Simulation summary

Within r2SCAN+U, CoUO4 [Imma] is found to have a calculated band gap Eg of 1.60 eV.

Li2SrPbO4 [I-42m] was studied in r2SCAN, where its calculated band gap Eg equals 2.08 eV.

BaMgO2 [P3121] was studied in r2SCAN+rVV10, where its calculated band gap Eg equals 3.72 eV.

CsNa2AuS2 [C2/c] was studied in HSE06, where its calculated band gap Eg equals 3.52 eV.

LiH2PO4 [P21] was studied in HSE06, where its calculated band gap Eg equals 7.36 eV.

Ti2Fe3SbTe [Fd-3m] was studied in PBEsol, where its calculated band gap Eg equals 0.00 eV.

Sr3CoO5 [R3m] was studied in r2SCAN+U, where its calculated band gap Eg equals 1.74 eV.

EuZn [Pm-3m] was studied in r2SCAN, where its calculated band gap Eg equals 0.00 eV.

When CePd2In (P63/mmc) is measured, the band gap is 0 eV (a metal, no gap). CePd2In [P63/mmc] was studied in PBE, where its calculated band gap Eg equals 0.00 eV.

Na2BeGeO4 [Pc] was studied in HSE06, where its calculated band gap Eg equals 5.75 eV.

Within GW (G0W0@r2SCAN), CsSbF6 (cesium hexafluoroantimonate) [Fm-3m] is found to have a calculated band gap Eg of 11.49 eV.

In experiments on BaCu2S2 (Pnma), the band gap is 2.3 eV (α). orthorhombic BaCu2S2 was studied in an optimally tuned hybrid with spin-orbit coupling, where its calculated band gap Eg equals 2.24 eV.

Within HSE06, Cs3SbS3 [R3m] is found to have a calculated band gap Eg of 3.41 eV.

In experiments on BiSeI (Pnma), the band gap is 1.29 eV (powder, diffuse reflectance). BiSeI (bismuth selenoiodide) [Pnma] was studied in an optimally tuned hybrid with spin-orbit coupling, where its calculated band gap Eg equals 1.53 eV.

Within PBE, ordered Sr0.5Ca0.5O3 [Pm-3] is found to have a calculated band gap Eg of 0.00 eV.

RbBa2Cr2F11 [I4/mmm] was studied in r2SCAN+U+rVV10, where its calculated band gap Eg equals 4.09 eV.

Within r2SCAN, CeBeSi2 [Cmcm] is found to have a calculated band gap Eg of 0.00 eV.

Within HSE06, KScO2 [R-3m] is found to have a calculated band gap Eg of 5.36 eV.

inverse spinel copper(II) ferrite [Imma] was studied in HSE06, where its calculated band gap Eg equals 2.61 eV.

Within HSE06, NaAs2F7 [Imm2] is found to have a calculated band gap Eg of 6.40 eV.

RbTlCl2 [Fm-3m] was studied in HSE06, where its calculated band gap Eg equals 4.81 eV.

AuTe2Br [Cmcm] was studied in HSE06, where its calculated band gap Eg equals 0.25 eV.

BiGaO3 [R3c] was studied in HSE06, where its calculated band gap Eg equals 4.30 eV.

Within HSE06, BaZnF4 (barium zinc fluoride) [Cmc21] is found to have a calculated band gap Eg of 7.14 eV.

Within HSE06, GaPN2 [I-42d] is found to have a calculated band gap Eg of 1.57 eV.

Within GW (G0W0@r2SCAN), Sc2CI2 [R-3m] (start: r²SCAN) is found to have a calculated band gap Eg of 1.28 eV.

Within DD-r2SCANH with spin-orbit coupling, RaBa2Cl6 [P-3m1] is found to have a calculated band gap Eg of 8.50 eV.

Within r2SCAN, Cu2AuSn [Pmmn] is found to have a calculated band gap Eg of 0.00 eV.

Sr4Zn2Sn3N8 [P-3m1] was studied in r2SCAN+rVV10, where its calculated band gap Eg equals 0.93 eV.

Within PBE0, Cs2NaTlH6 [Fm-3m] is found to have a calculated band gap Eg of 1.74 eV.

CsBeF3 [Pnma] was studied in HSE06, where its calculated band gap Eg equals 9.13 eV.

Within HSE06, TlAsF6 [Fm-3m] is found to have a calculated band gap Eg of 6.13 eV.